Crystal, Space group, System, Theory, Remark, Result, experimental value
Sn2SSe, "Pmn21, #31", -, DFT-LDA, -, volume 24 Å^3/atom, -
Pt2GeSi, "Pmn21, #31", -, revPBE, doubtful: it includes the strain energy of another functional's geometry, ΔHf -0.5 eV atom⁻¹, -
BiSbSe2Te, -, "2D slab, 180°-twisted bilayer, Se-on-Sb stacking", DFT-LDA, -, electron affinity 5.0 eV, -
MgI2 (magnesium diiodide), -, "2D slab, 2L, parallel, top-layer I over bottom-layer Mg", PBE+D3(BJ), -, theoretical smallest direct gap 3.886 eV, -
Hf2Zr2H7O, "Cmm2, #35", "superlattice, 1/1 stacking", SevenNet-l3i5 (machine-learned potential), -, ΔHf -0.7 eV atom⁻¹, -
Cs2Sn2IBr4Cl, "P4/mmm, #123", "superlattice, 2/2 stacking", GGA-PBEsol, -, volume 39 Å^3/atom, -
SnBiSbTe4, -, "2D slab, 2L, θ = 0°, Te aligned over a deeper Te atom", HSE06@PBE, doubtful, electron affinity 4.2 eV, -
PtSe2 (platinum(IV) selenide), -, "2D slab, bilayer, 180° twist, Se above subsurface Se", PBE+D3(BJ), -, bilayer E_bind per unit area 0.514 J/m2, -
Si6GeCSn4, "Pc, #7", "superlattice, 2/2 stacking", MACE-MPA-0 (machine-learned potential), -, arithmetic mean of the Voigt and Reuss shear moduli 22.45 GPa; Young's modulus E in the Hill approximation 59.78 GPa; Poisson's ratio (Voigt–Reuss–Hill average) 0.331; polycrystalline P-wave velocity 4.450 km s⁻¹; transverse acoustic velocity vT in polycrystalline form 2.236 km s⁻¹; Debye temperature from elastic constants 264.7 K, -
MoSeTe, "P-6m2, #187", -, PBE+D3(BJ), -, D_calc 7.672 g cm⁻³; average distance from each atom to its closest neighbor 2.625 Å; unit-cell parameter a 3.384 Å; unit-cell parameter c 13.21 Å; mean nearest-neighbour (NN) distance of molybdenum for a coordination number of 6 2.625 Å, -
GeBiSbS4, -, "2D slab, bilayer, 180° twist, S above subsurface S", HSE03, "doubtful: the step to a band edge, which was taken from another method's bands, may not hold here", E_vac − EF 6.5 eV, -
Sb2SeTe2, -, "2D slab, 2L, twist angle 0°, Se aligned over a subsurface Te atom", HSE06@PBE, -, theoretical bandgap energy 0.6 eV, -
TiSiN2O, Cc, -, WC, -, theoretical bandgap energy 2.5 eV, -
Sc4AlGaN6, "Pmmn, #59", "superlattice, 2/2 stacking", PET-MAD-S 1.6+D3(BJ) (machine-learned potential), -, bulk modulus B 212 GPa, -
IrNi2Cu3, "P3m1, #156", -, r²SCAN, -, electronic DOS in a window of about ±0.4 eV centered on the Fermi energy 0.779 states/eV per atom; spin polarization near the Fermi level -31.85 %; maximum local spin moment 0.768 μ_B, -
SnS2 (stannic sulfide), -, 2D slab, HSE, -, electron affinity 4.9 eV, -
anatase titanium(IV) oxide, -, -, GW (G0W0@PBE), -, theoretical bandgap energy 3.5 eV, band gap = 3.23 eV (anatase)
ScInB2O6, "R-3, #148", "superlattice, 1/1 stacking", DFT-LDA, -, direction-averaged hole mass mh (harmonic mean) 1.502 m0, -
Cd2AsI, -, 2D slab, PBE+D3(BJ), -, theoretical bandgap energy 0.3 eV, -
PbI2, -, "sheet, two layers, turned 180°, I over a deeper I", PBE+D3(BJ), -, E_vac − E_VBM 6.3 eV, -
ScAlO3 (scandium orthoaluminate), "Cm, #8", -, MACE-MPA-0 (machine-learned potential), -, highest zone-center phonon frequency of the computed cell 709.1 cm^-1, -
BiSbTe3, -, "sheet, two layers, parallel, Te over a deeper Te", PBE+D3(BJ), doubtful, E_vac − E_VBM 4.9 eV, -
InBN2, "P3m1, #156", -, GGA-PBE, -, average electron effective mass 0.18 m0, -
MoS2 (moly disulfide), -, 2D slab, MS2, doubtful: it includes the strain energy of another functional's geometry, ΔHf -0.9 eV atom⁻¹, -
Nb2Re, "Fmmm, #69", -, r²SCAN, -, electronic DOS in a window of about ±0.4 eV centered on the Fermi energy 0.595 states/eV per atom, -
BaP2, P6/mmm, -, DFT-LDA, doubtful: it includes the strain energy of another functional's geometry, ΔHf -0.7 eV atom⁻¹, -
LiSc, "P4/mmm, #123", "superlattice, 3/3 stacking", r²SCAN, -, theoretical bandgap energy 0.0 eV, -
rock-salt HfN, Fm-3m, -, DFT-LDA, -, volume 11 Å^3/atom, volume = 11.53 Å³/atom (diffraction)
Sc2TaNbRu4, "P4/mmm, #123", "superlattice, 1/1 stacking", SevenNet-l3i5 (machine-learned potential), -, ΔHf -0.6 eV atom⁻¹, -
Mg2Pt2TlHgSi2, "P3m1, #156", "superlattice, 3/3 stacking", GGA-PBE, -, ΔHf -0.3 eV atom⁻¹, -
PtRuNi2Si2Ge2, "Pm, #6", "superlattice, 1/1 stacking", GGA-PBE, -, theoretical bandgap energy 0.0 eV, -
CrN (chromium(III) nitride), "P63/mmc, #194", -, vdW-DF, doubtful: it includes the strain energy of another functional's geometry, ΔHf -0.6 eV atom⁻¹, CrN (Fm-3m): formation enthalpy = -28.3 kcal/mol (298 K)